Simulation summary

## rock salt tin monoselenide
rev-vdW-DF2 results
volume: 28.4 Å³/atom
measured: volume = 27.27 Å³/atom (diffraction)

## NbTi3C4 (space group Pmmm), +1.2% biaxial strain in the (001) plane
AM05 results
remark: doubtful: the k-mesh, or the interpolation on it, may be too coarse
density of states within about 0.2 eV of the Fermi level: 0.249 states/eV per atom

## rutile ZnF2 (space group P42/mnm), +1.5% uniaxial strain along [001]
PBE+D3 results
remark: doubtful
hole mass (harmonic mean over directions): 3.309 m_e

## Al1 As6 B5 (space group #187)
PBE+D3(BJ) results
electron effective mass: 0.30 m_e